Simulation summary

formula & space group & system & functional & remark & result & lab value \\
\hline
L21 FeCo2Ge & - & substitutional Re impurity at the Fe site (ReFe), substitution level 1/8 & DFT-PBEsol & - & substitution energy 1.59 eV & - \\
Ba4In2O & P2_1/m & substitutional S impurity at the O site (SO), substitution level 1/4 & DFT-HSE06 & - & substitution energy 1.80 eV & - \\
W2Ir9Pd & P4/mmm & neutral Ir on the W site (IrW), 48-atom simulation cell, with respect to the elemental phases & r²SCAN+SOC & doubtful: it includes the strain energy of another functional's geometry & E_form 1.75 eV & - \\
TbPd2Sn & - & (110) film, thickness t ≈ 10 Å & DFT-r2SCAN & doubtful: the cell isn't fully relaxed & net magnetization 1.54 μB per atom & - \\
CaSc2Pt3 & P4/mmm & (110) surface, 9.2 Å film & DFT (LDA) & doubtful & density of states within about 0.2 eV of the Fermi energy 0.523 states/eV per atom & - \\
Hf3Ta4C7 & P1 & neutral C vacancy (VC) (site 5 of 7), cell size N_atoms = 42 & DFT-HSE06 & - & density of states within about 0.4 eV of the Fermi energy 0.219 states/eV per atom & - \\
WRu2Ga(1 1 0) surface & P4/mmm & 8.4 Å thick layer & DFT-r2SCAN & - & E_vac − EF 4.84 eV & - \\
ordered MoS0.5Te1.5 & C2/m & sheet, 2-layer stack & r²SCAN+rVV10 & - & calculated VBM–CBM gap 0.72 eV & - \\
CoAs2O6(11-20) surface & P-31m & 4.8 Å thick layer & DFT-HSE06 & not the ground state & mean nearest-neighbour distance 1.755 Å; separation of the film's two opposite outermost atomic planes 4.214 Å; separation of the closest pair of atoms 1.670 Å & - \\
TaNb14Sb & P4/mmm & neutral Nb vacancy (site 5 of 5), 32-atom cell, from the pure elements & r²SCAN+SOC & doubtful: it includes the strain energy of another functional's geometry & E_form 2.69 eV & - \\
Au4Ag & I4/mmm & substitutional Mg impurity at the Ag site (MgAg), substitution level 1/5 & DFT-PBEsol & - & density of states within about 0.4 eV of the Fermi energy 0.258 states/eV per atom & - \\
YRh2Zn2 & P4/mbm & - & DFT-r2SCAN & - & calculated VBM–CBM gap 0.00 eV & - \\
wolframite-type MgWO4 & P2/c & Sc substituting for Mg, 1 in 4 & r²SCAN+rVV10 & - & calculated widest DOS gap near the Fermi level EF 3.566 eV; calculated E_LUMO − E_HOMO 0.096 eV & undoped MgWO4 (P2/c): band gap 4.95 eV (77 K, excitation threshold of thermally stimulated luminescence) \\
Zr3CuAl3Si2 & P31m & - & optB88-vdW & - & density of states within about 0.4 eV of the Fermi energy 0.393 states/eV per atom & - \\
YPd6Sb4 & P-6m2 & neutral Xe interstitial, 33-atom cell & HSE12s & - & density of states within about 0.4 eV of the Fermi energy 0.315 states/eV per atom & - \\
Hf3Co2NiSi3(11-20) surface & P3m1 & 3.9 Å thick layer & DFT-PBEsol & - & surface energy per unit area 1.88 J/m2 & - \\
Pa3P4 & I-43d & substitutional As impurity at the P site (AsP), substitution level 1/16 & DFT-HSE06 & - & density of states within about 0.4 eV of the Fermi energy 0.780 states/eV per atom & - \\
Mn3Pt(3 1 1) surface & Pm-3m & 4.3 Å thick layer & DFT-HSE06 & doubtful: the result may owe much to the strain of another method's geometry & density of states within about 0.2 eV of the Fermi energy 0.357 states/eV per atom; spin polarization near the Fermi level -34.76 %; largest atomic spin magnetic moment 4.238 μ_B & - \\
FePdSb4(0 0 1) surface & P2_1/c & 9.6 Å thick layer & optB88-vdW & - & density of states within about 0.2 eV of the Fermi energy 0.525 states/eV per atom & - \\
YPtP & P-6m2 & substitutional Hf impurity at the Y site (HfY), substitution level 1/12 & r²SCAN+rVV10 & doubtful: it includes the strain energy of another functional's geometry & substitution energy 1.37 eV & - \\
Ga4As3Bi & Amm2 & substitutional Ge impurity at the As site (GeAs) (site 1 of 2), x_Ge = 8.33% & MS0 & - & calculated E_LUMO − E_HOMO 0.000 eV & - \\
IrNi6Ag5 & Immm & - & PBEsol+DMFT & - & long-time d-shell moment in the paramagnet (maximum over sites) 0.408 μ_B; maximum equal-time d-shell moment 1.025 μ_B; mass enhancement factor 2.270 & - \\
YMnFeGe2 & I-4m2 & - & MS-B86bl & - & net magnetization 1.00 μB per atom & - \\
Y3Ag2In(1 1 0) surface & P4/mmm & 10.2 Å thick layer & DFT-HSE06 & - & density of states within about 0.2 eV of the Fermi energy 0.632 states/eV per atom & - \\
InAlTeS2 & Cm & - & MACE-MPA-0+D3(BJ) (machine-learned potential) & - & volume per atom 25.0 Å³/atom & - \\
Hf2TiGa2 & P4/mbm & substitutional Pb impurity at the Ga site (PbGa), substitution level 1/12 & DFT-r2SCAN & doubtful & substitution energy 1.50 eV & - \\
Fe5Pt3PdNi & P4mm & - & DFT-PBEsol & - & enthalpy of formation -0.12 eV per atom & - \\
InAu2SnBi & C2/m & - & SOGGA & - & enthalpy of formation -0.12 eV per atom & - \\
InGaBP3 & Cm & (010) surface, 9.1 Å film & MS1 & doubtful: it includes the strain energy of another functional's geometry & surface energy per unit area 0.58 J/m2 & - \\
MgSc3Ru2 & P4/mmm & - & DFT-r2SCAN & - & density of states within about 0.4 eV of the Fermi energy 0.545 states/eV per atom & - \\
Sr2Pd4GeBi3 & P-4m2 & neutral Sr vacancy, 30-atom cell & DFT-HSE06 & - & density of states within about 0.4 eV of the Fermi energy 0.421 states/eV per atom & - \\
SrCaCu4O6 & Pmm2 & - & DFT-r2SCAN & - & reflectance at 589 nm 13.34 %; real part of the complex refractive index at 589 nm 1.615; optical constant k at λ = 589 nm 0.785; real part of the complex refractive index at 193 nm 1.734; optical constant k at λ = 193 nm 1.073 & - \\